First-principles data

| formula | method | V/N [Å3/atom] | measured |
|---|---|---|---|
| zinc-blende gallium(III) phosphide | GFN1-xTB (tight binding) | 22.5 | volume 20.24 Å³/atom (diffraction) |